crystal & symmetry & case & functional & remark & result & measured \\
\hline
rhombohedral F6 Tl1 V1 & R$\bar{3}$m, #166 & at the lattice parameters of TlTaF$_{6}$ & DFT-LDA & without LO-TO splitting & top zone-centre optical mode 660 cm-1 & - \\
orthorhombic Al1 Nb1 O4 & Pnc2, #30 & - & r2SCAN meta-GGA & - & theoretical density 5.044 g/cc; average nearest-neighbor distance ⟨d$_{NN}$⟩ 1.882 Å; cell length a 4.820 Å; b-axis length 4.601 Å; lattice constant c 5.459 Å; Al-site bond length averaged over the 6 nearest neighbours 1.931 Å & - \\
monoclinic Br4 Cs2 In1 Na1 & P2/m, #10 & at the lattice parameters of Cs$_{2}$NaInI$_{4}$ & r2SCANh & - & calculated smallest direct gap 4.142 eV & - \\
MgZn2As2 & P-3m1 & - & TM & doubtful: the cell isn't fully relaxed & volume 18.5 A^3/atom & - \\
triclinic Br1 Cl2 Y1 & P1, #1 & - & DFT-LDA & - & volume 28.9 A^3/atom & - \\
KLi2As & R-3m & - & DFT (PBEsol) & - & Debye temperature Θ$_{D}$ from the average sound velocity 303.5 K & - \\
perovskite KZnF$_{3}$ & - & ε$_{biax}$ = -1.5% in the (001) plane & HLE17 & - & calculated smallest direct gap 7.298 eV & - \\
t-Se & - & ε$_{biax}$ = -0.8% in the (11$\bar{2}$0) plane & r2SCAN+rVV10 & - & volume 26.7 A^3/atom & unstrained Se (P3121): volume = 26.10 Å³/atom (diffraction) \\
cubic Mo3 Pb1 & Pm$\bar{3}$n, #223 & - & WC & - & minimum optical phonon frequency ω$_{min}$ at the Γ point (imaginary modes negative) 68.06 cm-1 & - \\
Li2YAlSe2S2 & C2 & - & HSE06 hybrid DFT & - & formation energy per atom -1.54 eV atom⁻¹ & - \\
Sr2AuAs & Fm-3m & - & PET-OMAD-S (machine-learned potential) & - & incompressibility 45 GPa & - \\
LaSF & P4/nmm & - & B3PW91 & - & calculated bandgap 2.82 eV & band gap = 2.71 eV (powder, diffuse reflectance) \\
cubic Ge1 Li1 Ni1 Sc1 & F$\bar{4}$3m, #216 & at the lattice parameters of LiScNiSi & DFT (PBEsol) & - & total magnetic moment per atom 0.00 μB/atom & - \\
trigonal Br6 Cs2 Th1 & P$\bar{3}$m1, #164 & - & HSE06+BSE & doubtful & exciton binding energy (lowest direct state) 1.569 eV; E$_{opt}$ (first bright exciton) 4.051 eV; index of refraction n at a wavelength of 589 nm accounting for electron-hole attraction 1.951 & - \\
orthorhombic Ta1 W2 & Cmmm, #65 & - & r2SCAN+D3(BJ) & - & volume 16.3 A^3/atom & - \\
cubic Mo1 Ta2 W1 & Fm$\bar{3}$m, #225 & - & r2SCAN meta-GGA & - & theoretical density 15.94 g/cc; average nearest-neighbor distance ⟨d$_{NN}$⟩ 2.790 Å; cell length a 6.443 Å; Mo-site bond length averaged over the 8 nearest neighbours 2.790 Å & - \\